Computed values

Crystal & Space group & Method & Result & observed \\
\hline
Si2SbAs3 & Pbam & r2SCAN+rVV10 & incompressibility 27 GPa & - \\
CsGaHf2O6 & Cmcm & r2SCANh & calculated bandgap energy 5.26 eV & - \\
rhombohedral Hf2B2C & R-3m & phonons alone in PBEsol, at 300 K & electron λ_mfp(300 K) 39.9 nm & - \\
rhombohedral Mg3CdTe8 & R-3 & HSEsol & formation energy from the elements -0.62 eV/atom & - \\
orthorhombic strontium dioxide & Immm & DFT-r2SCAN & volume 15.2 Å^3/atom & SrO2 (I4/mmm): volume 13.76 Å³/atom (diffraction) \\
NaCaI3 & Fddd & G0W0 with spin-orbit coupling & calculated bandgap energy 6.02 eV & - \\
rhombohedral lithium metavanadate & R3c & DFT-PBEsol & shear modulus 45 GPa; elastic modulus (E) 119 GPa & - \\
triclinic Ge4MoO11 & P-1 & DFT-PBEsol & calculated minimum direct energy gap 1.78 eV; calculated energy gap including spin-orbit interaction 1.78 eV & - \\